{"compound": "Ir2Rh3Ag intermetallic", "space_group": "P3m1, No. 156", "system": "uniaxially strained by -1.5% along [0001]", "method": "DFT-r2SCAN", "density of electronic states g(E) within roughly 0.2 eV on either side of the Fermi level [states/eV per atom]": 1.192, "energy relative to the unstrained structure [meV atom⁻¹]": 3.092, "uniaxial stress (tension positive) [GPa]": -4.667}
{"compound": "rubidium silver bismuth fluoride Rb2AgBiF6", "space_group": "Fm-3m, No. 225", "system": "at the lattice parameters of Rb2AgYF6", "method": "DFT-PBEsol", "calculated bandgap energy [eV]": 2.2}
{"compound": "Mg3VAl9Si5", "space_group": "P-62m", "method": "DFT-PBE", "a-axis lattice constant [Å]": 6.904, "lattice constant c [Å]": 7.581}
{"compound": "TaNb2MoCo8 intermetallic", "space_group": "P3m1, No. 156", "method": "PBEsol+DMFT", "maximum long-time d-shell magnetic moment in the paramagnetic phase [μ_B]": 0.337, "max. instantaneous d moment [μ_B]": 1.796, "effective mass enhancement": 1.412}
{"compound": "Cr8Co intermetallic", "space_group": "I4/mmm, No. 139", "system": "+2.4% [100] uniaxial strain, lateral dimensions fixed", "method": "DFT-PBEsol", "mean nearest-neighbor separation [Å]": 2.435, "minimum first-shell distance around Cr [Å]": 2.415, "maximum first-shell bond length around chromium [Å]": 2.474}
{"compound": "Ir3Al", "space_group": "I4/mcm", "method": "DFT-r2SCAN", "remark": "doubtful: it includes the strain energy of another functional's geometry", "heat of formation [eV atom⁻¹]": -0.4}
{"compound": "C8H20Cu2I2N4S4", "space_group": "P-1", "system": "at 2 GPa", "method": "M06", "calculated direct gap Eg,dir [eV]": 4.002}
{"compound": "Ca4ZnCu5Sn2 intermetallic", "space_group": "Amm2, No. 38", "method": "HISS", "calculated bandgap energy [eV]": 0.0}
{"compound": "BaVCoP2", "space_group": "I-4m2", "method": "DFT-r2SCAN", "magnetic moment [Bohr magnetons per atom]": 0.5}
{"compound": "Ba2CoNiN2", "space_group": "Pmmm", "method": "DFT-HSE06", "remark": "doubtful", "heat of formation [eV atom⁻¹]": -0.5}
{"compound": "Ta2W5 intermetallic", "space_group": "C2/m, No. 12", "method": "DFT-PBEsol", "cell volume per atom [Å³ per atom]": 16}
{"compound": "IrCo7", "space_group": "Fm-3m", "method": "DFT-PBEsol", "heat of formation [eV atom⁻¹]": 0.0}
{"compound": "Fr2KGaCl6", "space_group": "Fm-3m", "method": "PET-MAD-S 1.6 (machine-learned potential)", "remark": "without LO-TO splitting", "highest phonon wavenumber at q = 0 (without LO–TO splitting) [cm^-1]": 292}
{"compound": "Ti2MoAl3 intermetallic", "space_group": "Cmmm, No. 65", "method": "optB88-vdW", "remark": "doubtful: it includes the strain energy of another functional's geometry", "heat of formation [eV atom⁻¹]": -0.3}
{"compound": "ZrPdAuIn intermetallic", "space_group": "F-43m, No. 216", "system": "ε_biax = +2% in the (111) plane", "method": "rev-vdW-DF2", "density of electronic states g(E) within roughly 0.2 eV on either side of the Fermi level [states/eV per atom]": 0.462, "average Fermi velocity [10⁵ m/s]": 5.655, "energy relative to the unstrained structure [meV atom⁻¹]": 10.41, "avg. in-plane stress (+ = tension) [GPa]": 4.405}
{"compound": "LaZnAl intermetallic", "space_group": "P63mc, No. 186", "method": "DFT-HSE06", "calculated bandgap energy [eV]": 0.0}
{"compound": "iron germanide Fe3Ge2", "space_group": "R-3m, No. 166", "system": "120° spin structure", "method": "DFT-HSE06", "calculated bandgap energy [eV]": 0.0}
{"compound": "yttrium carbide Y2C", "space_group": "R-3m, No. 166", "lab value": "band gap = 0 eV (metallic, no gap)", "method": "HISS", "calculated bandgap energy [eV]": 0.0}
{"compound": "Al3In4N2P5", "space_group": "R3m, No. 160", "method": "PET-OMat-S (machine-learned potential)", "heat of formation [eV atom⁻¹]": -0.2}
{"compound": "Co3Ni", "space_group": "R-3m", "method": "DFT-PBEsol", "magnetic moment [Bohr magnetons per atom]": 1.4}
{"compound": "CoNi2Ga intermetallic", "space_group": "P4/mmm, No. 123", "method": "TM", "density of electronic states g(E) within roughly 0.2 eV on either side of the Fermi level [states/eV per atom]": 0.754, "average Fermi velocity [10⁵ m/s]": 2.318, "spin polarization near EF [%]": -71.41, "highest spin moment of any atom [μ_B]": 1.568}
{"compound": "Pt3AgCu4 intermetallic", "space_group": "Pmm2, No. 25", "method": "SevenNet-l3i5 (machine-learned potential)", "cell volume per atom [Å³ per atom]": 14}
{"compound": "magnesium vanadium oxide MgVO3", "space_group": "Cmcm, No. 63", "system": "ε_biax = +1.6% in the (100) plane", "method": "DFT (LDA)", "highest spin moment of any atom [μ_B]": 0.977}
{"compound": "A15 PtV3", "space_group": "Pm-3n, No. 223", "lab value": "volume = 13.95 Å³/atom (diffraction)", "method": "DFT-r2SCAN", "cell volume per atom [Å³ per atom]": 14}